Simulation summary

Measurements on SiZrO4 (I41/amd) find a volume of 10.88 Å³/atom (diffraction). At the MACE-MPA-0 (machine-learned potential) level, SiZrO4 in P-4m2 shows a volume of 10.6 Å³ per atom.
At the GGA-PBEsol level, NiPdGeSi in Pm (under biaxial strain of +2% in the (100) plane) shows a volume of 14.2 Å³ per atom.
At the GGA-PBE level, HfNbGe2O8 in I-4m2 shows a volume of 11.9 Å³ per atom.
According to DFT-LDA, Ga4Te2SeS in P3m1 has a volume of 25.7 Å³ per atom.